Task: estimate the PBE+D3 result for MgZnNF (P-6m2) (remark: without LO-TO splitting).
Answer: ω_max(Γ) 451 1/cm

Task: estimate the MACE-MPA-0 (machine-learned potential) result for Sr2TiNbO6 (P4/mmm) (remark: without LO-TO splitting).
Answer: ω_max(Γ) 562 1/cm

Q: What does PET-OMat-S (machine-learned potential) give for Ta3Nb5N8 (P3m1) (remark: without LO-TO splitting)?
A: The ω_max(Γ) is 649 1/cm.

Q: What does MACE-MPA-0 (machine-learned potential) give for PtPdGeSi (P2_1/m) (remark: without LO-TO splitting)?
A: The ω_max(Γ) is 314 1/cm.

Q: What does PET-OMat-S (machine-learned potential) give for fluorite-type LuH2 (Fm-3m) (remark: without LO-TO splitting)?
A: The ω_max(Γ) is 1188 1/cm.
In experiments on it, the highest zone-centre phonon is 1200 cm⁻¹ (powder, Raman spectroscopy).

Q: What does SevenNet-l3i5 (machine-learned potential) give for K2CuAsCl6 (Fm-3m) (at the lattice parameters of K2CuSbCl6) (remark: without LO-TO splitting)?
A: The ω_max(Γ) is 230 1/cm.

Q: What does PET-OMat-S (machine-learned potential) give for Ni3Sn3Sb (Cm) (remark: without LO-TO splitting)?
A: The ω_max(Γ) is 240 1/cm.

Task: estimate the PET-MAD-S 1.6 (machine-learned potential) result for MgCd2HgTe4 (Amm2) (remark: without LO-TO splitting).
Answer: ω_max(Γ) 251 1/cm

Q: What does SevenNet-0 (machine-learned potential) give for Ruddlesden-Popper Sr2ZrO4 (remark: without LO-TO splitting)?
A: The ω_max(Γ) is 584 1/cm.

Task: estimate the DFT-LDA result for CsO (Immm) (pressure: 4 GPa) (remark: without LO-TO splitting).
Answer: ω_max(Γ) 879 1/cm
As measured, CsO (Immm) at ambient pressure has a highest zone-centre phonon of 742.5 cm⁻¹ (powder, Raman).

Task: estimate the MACE-MPA-0 (machine-learned potential) result for WTiCSi (R3m) (remark: without LO-TO splitting).
Answer: ω_max(Γ) 564 1/cm

Task: estimate the PET-OMAD-S (machine-learned potential) result for Al6P3As2Sb (P3m1) (remark: without LO-TO splitting).
Answer: ω_max(Γ) 440 1/cm